crystal & space group & system & functional & remark & result & expt. \\
\hline
monoclinic ordered Nb$_{0.25}$Ta$_{0.75}$P & Pm & -2.4% uniaxial strain along [100] & DFT-PBE & - & longest distance from Nb to its first shell of neighbours 2.694 Å; mean transverse strain 0.690 % & - \\
cubic GaAs & - & +3% biaxial strain in the (001) plane & DFT-r2SCAN & - & theoretical smallest direct gap 0.455 eV & unstrained GaAs (F-43m): band gap = 1.42 eV (300 K, bulk) \\
1T-TiSe$_{2}$ & P$\bar{3}$m1 & - & r²SCAN+rVV10 & - & density of states within about 0.2 eV of the Fermi level 0.195 states/eV per atom; mean Fermi velocity 3.396 10⁵ m/s & - \\
monoclinic ordered Sn$_{0.5}$Si$_{0.5}$O$_{2}$ & P2$_{1}$ & - & RPBE & - & theoretical smallest direct gap 2.694 eV & - \\
CoCuTe4 & P21/c & +3% biaxial strain in the (001) plane & PET-OMAD-S (machine-learned potential) & - & energy relative to the unstrained cell 14.45 meV/atom; mean in-plane stress, positive in tension 3.407 GPa & - \\
GaS & - & sheet, on the lattice of GaSe & r²SCAN+D3(BJ) & - & ionization energy 6.29 eV & - \\
orthorhombic Zr$_{3}$MoN$_{4}$ & Cmmm & +1.5% uniaxial strain along [010] & DFT-PBEsol & - & longest distance from N to its first shell of neighbours 2.299 Å; mean transverse strain -0.225 % & - \\
tetragonal MoTiTe$_{4}$ & P4/mmm & +0.75% biaxial strain in the (001) plane & WC & - & density of states within about 0.2 eV of the Fermi level 1.097 states/eV per atom; spin polarisation near the Fermi level 6.38 %; largest spin moment on one atom 1.302 μB & - \\
orthorhombic MnFeCo$_{3}$Ni$_{3}$ & Pmm2 & - & vdW-DF & - & density of states within about 0.2 eV of the Fermi level 1.185 states/eV per atom; spin polarisation near the Fermi level -3.96 %; largest spin moment on one atom 2.548 μB & - \\
Hf2N2S & P63/mmc & - & PET-MAD-S 1.6 (machine-learned potential) & - & shear modulus (Hill average) 61.95 GPa; Young's modulus (Hill average) 165.6 GPa; elastic constant C11 270.7 GPa; elastic constant C12 168.7 GPa; elastic constant C13 93.35 GPa; elastic constant C33 275.8 GPa & - \\
γ-Ge$_{3}$N$_{4}$ & Fd$\bar{3}$m & - & revTPSS & doubtful: it includes the strain energy of another functional's geometry & energy relative to the P63/m structure -9.46 meV/atom & - \\
trigonal HfZrTiO$_{6}$ & P3m1 & - & DFT-PBE & - & theoretical smallest direct gap 1.996 eV & - \\
beta-Zr & - & - & MEAM (force field) & - & volume 22.9 Å³/atom & volume = 23.72 Å³/atom (diffraction) \\
Cu6GeGa & Pmm2 & - & DFT-PBEsol & - & density 8.954 g/cm³; mean distance to the nearest neighbour 2.562 Å; lattice constant a 4.170 Å; lattice constant b 5.179 Å; lattice constant c 4.497 Å; mean distance from the Ge site to its 12 nearest neighbours 2.581 Å & - \\
trigonal Mg$_{3}$SbBi & P3m1 & - & MACE-MPA-0 (machine-learned potential) & - & lowest optical phonon at the zone centre (negative if imaginary) 55.27 cm⁻¹ & - \\
HfSn$_{2}$Se$_{6}$ & - & 2D form, +1.5% biaxial strain in its plane & DFT-PBEsol & - & mean distance to the nearest neighbour 2.695 Å; height between the outermost atoms 3.137 Å; shortest distance from Hf to its first shell of neighbours 2.679 Å; longest distance from Hf to its first shell of neighbours 2.710 Å & - \\
orthorhombic TaTi$_{3}$Si$_{4}$ & Pmmm & +1.5% biaxial strain in the (001) plane & DFT-r2SCAN & - & longest distance from Ta to its first shell of neighbours 2.898 Å; strain normal to the (001) plane -1.450 % & - \\
trigonal ordered Mg$_{0.4}$Cd$_{0.4}$Hg$_{0.2}$Se & P3m1 & - & DFT-PBE & doubtful: the gap is so narrow that the bands may be inverted & hole mass (harmonic mean over directions) 0.171 m_e & - \\
η-Cu$_{2}$In & - & - & DFT-PBEsol & - & density of states within about 0.2 eV of the Fermi level 0.181 states/eV per atom & - \\
trigonal InGa$_{2}$P$_{3}$ & P3m1 & +1.5% biaxial strain in the (0001) plane & DFT-PBEsol & - & lowest optical phonon at the zone centre (negative if imaginary) 55.17 cm⁻¹ & - \\
orthorhombic SrCaAsI & Pmm2 & +1% biaxial strain in the (001) plane, other dimensions held & DFT-r2SCAN & - & hole mass (harmonic mean over directions) 0.913 m_e & - \\
tetragonal ordered Na$_{0.5}$Li$_{0.5}$FeSb & P4mm & on the lattice of NaLiFe2As2 & DFT-PBEsol & - & theoretical band gap 0.00 eV & - \\
orthorhombic LiBiPCl & Pmn2$_{1}$ & - & PET-MAD-S 1.6 (machine-learned potential) & - & lowest optical phonon at the zone centre (negative if imaginary) 47.49 cm⁻¹ & - \\
cubic Si$_{3}$N$_{4}$ & - & - & r²SCAN+D4 & doubtful: it includes the strain energy of another functional's geometry & energy of formation -1.25 eV/atom & formation enthalpy = -776 kJ/mol (powder, oxide melt drop solution calorimetry) \\
MgSnO2 & P4mm & - & PBE+D3(BJ) & - & energy of formation -1.75 eV/atom & - \\
TiAl & Pm-3m & on the lattice of TiCu & DFT-PBE & - & density of states within about 0.2 eV of the Fermi level 1.030 states/eV per atom; mean Fermi velocity 2.910 10⁵ m/s & - \\
hexagonal Mg$_{4}$PCl$_{5}$ & P$\bar{6}$2m & - & PET-OMAD-S (machine-learned potential) & - & shear modulus (Hill average) 11.30 GPa; Young's modulus (Hill average) 30.67 GPa; elastic constant C11 46.40 GPa; elastic constant C12 39.61 GPa; elastic constant C13 14.26 GPa; elastic constant C33 95.47 GPa & - \\
orthorhombic ordered Sn$_{0.5}$Si$_{1.5}$GeC & Amm2 & at 3 GPa & SCAN & - & density of states within about 0.2 eV of the Fermi level 0.198 states/eV per atom & - \\
wurtzite GaSb & P6$_{3}$mc & - & PET-MAD-S 1.6 (machine-learned potential) & - & volume 28.9 Å³/atom & - \\
tetragonal ordered Mg$_{0.5}$Zn$_{0.5}$O & P$\bar{4}$m2 & +3.6% shear strain between [100] and [001] & DFT (LDA) & without LO-TO splitting & top optical phonon 561 cm-1 & - \\
orthorhombic MgV$_{2}$O$_{4}$ & Cmcm & - & DFT-PBEsol & - & net moment 0.47 μB/atom & - \\
orthorhombic Co$_{2}$TaO$_{4}$ & Imma & - & DFT-PBE & - & density of states within about 0.4 eV of the Fermi level 0.402 states/eV per atom; spin polarisation near the Fermi level -88.00 %; largest spin moment on one atom 2.240 μB & - \\